{"compound": "Co4P4Se3S", "space_group": "R3", "method": "GGA-PBEsol", "theoretical energy band gap [eV]": 0.9}
{"compound": "Ni2In3", "space_group": "P-3m1", "system": "-2.4% uniaxial deformation along [0001]", "method": "SCAN", "theoretical energy band gap [eV]": 0.0}
{"compound": "C10H8Br2Fe", "space_group": "P21", "system": "P = 4 GPa", "method": "HSE06+D3(BJ)", "theoretical energy band gap [eV]": 4.8}
{"compound": "zinc-blende CdTe", "space_group": "F-43m", "system": "shear strain of +4.5% between the [001] and [110] directions", "experiment": "unstrained CdTe (F-43m): band gap 1.45 eV (298 K)", "method": "B3LYP", "theoretical energy band gap [eV]": 1.6}
{"compound": "CsNaO2", "space_group": "C2/c", "method": "sX-LDA", "theoretical energy band gap [eV]": 3.3}
{"compound": "C20H12I2N4O4", "space_group": "Cc", "method": "LDA", "theoretical energy band gap [eV]": 1.0}
{"compound": "Bi2SbS4", "space_group": "Imma", "method": "r2SCAN+SOC", "theoretical energy band gap [eV]": 0.0}
{"compound": "α-BaCu2Se2", "system": "+3% (001) biaxial strain", "experiment": "BaCu2Se2 (Pnma): optical gap 1.8 eV (roughly, at room temperature, by optical transmission and diffuse reflectance, on a polycrystal)", "method": "evGW@r2SCAN", "theoretical energy band gap [eV]": 1.3}